LDA predicts that VO (Pm-3m, No. 221) has a density of states within about 0.2 eV of the Fermi energy of 0.579 states/eV per atom.
MACE-MPA-0 (machine-learned potential) predicts that Ag (Fm-3m) has a volume per atom of 18.0 Å3/atom. As measured, it has a volume of 17.05 Å³/atom (293 K, diffraction).
PET-OMat-S (machine-learned potential) predicts that zinc-blende AlP (uniaxial strain ε = +1.6% along [001]) has a volume per atom of 21.0 Å3/atom.
GLLB-SC predicts that MgCN$_{2}$ (R-3m, No. 166) has a hole effective mass (harmonic mean over directions) of 1.536 m_0.